Simulation summary

| Compound | Symmetry | System | Functional | Remark | Theoretical VBM–CBM gap [eV] | observed |
|---|---|---|---|---|---|---|
| vacancy-ordered double perovskite cesium tin(IV) chloride | Fm-3m, #225 | - | vdW-DF-cx | - | 2.56 | optical gap 3.97 eV (cubic vacancy-ordered double perovskite, powder, UV-visible reflectance/absorption) |
| ordered AlP0.5As0.5 | R3m, #160 | (11-20) face, film thickness 4.0 Å | HSE06@PBE | - | 2.86 | - |
| AlInPAs | P3m1, #156 | (11-20) face, film thickness 4.1 Å | HSE06@PBE | - | 2.66 | - |
| platinum(IV) sulfide (PtS2) | P-3m1, #164 | nanosheet, N = 3 layers | DFT-r2SCAN | - | 0.67 | PtS2 (1T layered, P-3m1): band gap 1.03 eV (few layers, film, 3.8 nm, 77 K, STS) |
| 1T-hafnium disulphide | - | - | optB88-vdW | - | 0.90 | band gap 1.96 eV |
| Mg2AsI | R3m, #160 | (11-20) face, film thickness 8.9 Å | HSE06@PBE | - | 2.03 | - |
| tantalum tungsten nitride TaWN2 | P-6m2, #187 | (11-20) face, film thickness 8.7 Å | r2SCAN+SOC | - | 0.00 | - |
| Sn3SSe5 | R3 | sheet, 1 layer | HSE06@PBE | - | 1.48 | bulk Sn3SSe5 (alloy, P-3m1): optical gap 1.41 eV (300 K, piezoreflectance) |
| sodium niobium oxide NaNbO2 | P63/mmc, #194 | (11-20) face, film thickness 7.4 Å | revPBE | - | 0.15 | - |
| rutile SnO2 | P42/mnm | (100) surface, 9.5 Å film | DFT-PBEsol | - | 1.65 | bulk SnO2 (P42/mnm): band gap 3.5 eV (approximate) |
| hafnium tetrachloride (HfCl4) | P2/c, #13 | - | GW (G₀W₀@PBEsol) | - | 6.44 | - |
| lead(II) selenide (PbSe) | - | (001)-oriented slab, ~9 Å thick | DFT-HSE06 | - | 1.34 | - |
| MgSn2O5 | Cmcm | (001) surface, 10.2 Å film | DFT-PBEsol | - | 1.03 | - |
| SnGeSb4Se4Te4 | Cm, #8 | - | DFT-HSE06 | doubtful: the gap is so narrow that the bands may be crossed or inverted | 0.07 | - |
| molybdenum zirconium titanium nitride Mo2ZrTi2N5 | C2/m, #12 | - | DFT-PBEsol | - | 0.00 | - |
| wurtzite AlP | P63mc | (10-10) surface, 13.5 Å film | PBE0@PBE | - | 3.17 | bulk AlP (F-43m): band gap 2.45 eV (300 K, indirect absorption edge) |
| NbTaLiNaO6 | R3, #146 | - | DFT-r2SCAN | - | 3.65 | - |
| KMgBi intermetallic | - | (100)-oriented slab, roughly 7 angstroms thick, using the ordered phase's crystallographic axes, outermost potassium atoms replaced by mercury | DFT-HSE06 | - | 0.00 | - |
| ordered Ga0.5Al0.5N | P3m1, #156 | (11-20) face, film thickness 6.3 Å | HSE06@PBE | - | 3.55 | - |
| BiSbTe3 | R3m, #160 | - | DFT-HSE06 | - | 0.32 | - |
| 3R-CaSi2 | R-3m | (11-20) surface, 9.5 Å film | vdW-DF | - | 0.00 | bulk CaSi2 (3-layer polytype, R-3m): band gap 0 eV (metallic, no gap) |
| SnS2 | Fd-3m | (001) surface, 13.2 Å film | PBE0@PBE | - | 2.41 | bulk SnS2 (P-3m1): band gap 2.34 eV (indirect absorption edge at 5-300 K) |
| bismuth indium selenide BiInSe3 | R3m, #160 | nanosheet, N = 2 layers | PBE0@PBE | - | 1.73 | BiInSe3 (alloy, R-3m): band gap 0.85 eV (film, optical) |
| AuLiGa | F-43m | - | DFT-PBEsol | - | 0.00 | - |
| sodium tantalum niobium sulfide Na2TaNbS6 | R3, #146 | - | LAK | - | 1.29 | - |
| BiSc3S2Se2Te2 | - | nanosheet | DFT-PBEsol | - | 0.46 | - |
| ordered Cd0.25Zn0.75S | Amm2, #38 | (010) face, film thickness 4.7 Å | DFT (LDA) | - | 0.00 | Cd0.25Zn0.75S (alloy, P63mc): band gap 3.2 eV (film, optical absorption) |
| arsenic selenide (As2Se3) | C2/m, #12 | - | DFT-HSE06 | - | 0.91 | As2Se3 (amorphous): optical gap 1.76 eV (Tauc plot) |
| BaNCSCl | P21/m, #11 | - | LAK | - | 4.54 | - |
| ordered ZnS0.5Se0.5 | Cm, #8 | (010) face, film thickness 9.7 Å | HSE06@PBE | - | 3.19 | - |
| aragonite-type lead carbonate | - | - | HSE06@PBE | - | 4.85 | band gap 4.4 eV |
| Ni2CuAl intermetallic | Pmm2, #25 | (110) face, film thickness 6.2 Å | DFT-PBEsol | - | 0.00 | - |